Computed values

Within r2SCAN meta-GGA, KNaAg2C4N4 (P2/m) (at 6 GPa) (remark: without LO-TO splitting) is found to have a top optical phonon of 2222 cm⁻¹.
Within MACE-MPA-0 (machine-learned potential), D019 SnMn₃ (remark: without LO-TO splitting) is found to have a top optical phonon of 198 cm⁻¹.
MoTiZr (I4mm) was studied in MACE-MPA-0 (machine-learned potential) (remark: without LO-TO splitting), where its top optical phonon equals 214 cm⁻¹.
MoSi2-type Au2Al (I4/mmm) (+3% biaxial strain in the (110) plane, other dimensions held) was studied in DFT (PBEsol) (remark: without LO-TO splitting), where its top optical phonon equals 191 cm⁻¹.
Within DFT (PBEsol), Nb₂TiSi₂C₅ (P3m1) (remark: without LO-TO splitting) is found to have a top optical phonon of 778 cm⁻¹.
Within r2SCAN meta-GGA, CaSrS₆ (P4̄) (remark: without LO-TO splitting) is found to have a top optical phonon of 466 cm⁻¹.
In experiments on unstrained MgSiO3 (R-3), the highest zone-centre phonon is 802 cm⁻¹ (powder, 293 K, Raman spectroscopy). HP-clinoenstatite magnesium metasilicate (ε_biax = -1.5% in the (001) plane) was studied in PET-OMat-S (machine-learned potential) (remark: without LO-TO splitting), where its top optical phonon equals 1040 cm⁻¹.
RbCs₂AsF₆ (Fm3̄m) (+1.6% [110] uniaxial strain, lateral dimensions fixed) was studied in r2SCAN meta-GGA (remark: without LO-TO splitting), where its top optical phonon equals 473 cm⁻¹.
Within PET-MAD-S 1.6 (machine-learned potential), In₄As₂PSb (I4̄) (remark: without LO-TO splitting) is found to have a top optical phonon of 291 cm⁻¹.
Zn₂NbTi (P4/mmm) (uniaxial strain ε = +1% along [100]) was studied in HSE06 hybrid DFT (remark: without LO-TO splitting), where its top optical phonon equals 288 cm⁻¹.
Within r2SCAN meta-GGA, Cu₂BaSrAs₂ (P3̄m1) (remark: without LO-TO splitting) is found to have a top optical phonon of 186 cm⁻¹.
Within r2SCAN meta-GGA, Li2SiTe3 (Cc) (remark: without LO-TO splitting) is found to have a top optical phonon of 397 cm⁻¹.